First-principles data

BiTaTi2 in P4/mmm was studied in DFT-HSE06, where its calculated VBM–CBM gap equals 0.00 eV. Within rigid-ion Morse (force field), MgAl2SnO6 in R3 (+1% biaxial strain in the (0001) plane) is found to have a volume per atom of 9.9 A^3/atom. Within DFT-PBEsol, white tin (Sn) (uniaxial [001] strain of +0.5%) is found to have a DOS within ~0.2 eV of EF of 0.468 states/eV per atom, an average Fermi velocity of 12.73 10⁵ m/s, an E_strain of 0.146 meV/atom and a uniaxial normal stress (compression negative) of 0.359 GPa. MoP in P63/mmc was studied in DFT-PBEsol, where its volume per atom equals 14.1 A^3/atom. In experiments on MoP (P-6m2), the volume is 14.35 Å³/atom (diffraction). Within DFT-r2SCAN, ordered Ba0.5Sr0.5Zn2O3 in C2/m is found to have a D_calc of 6.279 g cm⁻³, a mean nearest-neighbour distance of 2.110 Å, a cell length a of 5.497 Å, a lattice parameter b of 10.46 Å, a c-axis lattice parameter of 5.495 Å and an angle β between the conventional lattice vectors a and c of 102.7 deg. Within DFT (LDA), ScLiC in F-43m is found to have a CBM effective mass of 0.79 m0. Within DFT-PBEsol, post-perovskite PtCaO3 is found to have a ΔEf of -1.71 eV atom⁻¹. Within MACE-MPA-0 (machine-learned potential), Si5C in P3m1 (at p = 4 GPa) is found to have a volume per atom of 16.3 A^3/atom. Within DFT-r2SCAN, BeCd3O4 in I-42m is found to have a volume per atom of 13.1 A^3/atom. Within DFT-HSE06, SnCuYS3 in Ama2 is found to have a calculated VBM–CBM gap of 2.00 eV. Within DFT-HSE06, SnRu2Ba in R-3m (remark: without LO-TO splitting) is found to have a highest optical phonon frequency at Γ of 243 cm-1. Within DFT-PBEsol, CoYH6 in R-3m is found to have an elastic tensor component C13 of 45.38 GPa, an elastic tensor component C33 of 142.9 GPa, an elastic tensor component C44 of 48.36 GPa, a ν_VRH of 0.231, a longitudinal sound speed in the polycrystalline material of 6.037 km s⁻¹ and a speed of sound (shear waves, polycrystal) of 3.573 km s⁻¹. Within DFT-PBEsol, ordered InAs0.25Sb0.75 in P3m1 is found to have a volume per atom of 33.0 A^3/atom. Mg2SCl2 in R-3m was studied in PET-OMat-S+D3(BJ) (machine-learned potential), where its ΔEf equals -1.93 eV atom⁻¹. Ca3PbS4 in P4/mmm (at 2 GPa) was studied in DFT (LDA) (remark: doubtful), where its mean high-frequency relative permittivity equals 8.111 and its n_avg (long-wavelength limit, mean over directions) equals 2.848. Within DFT-HSE06, In2AlN2P in P3m1 is found to have a calculated VBM–CBM gap of 0.00 eV.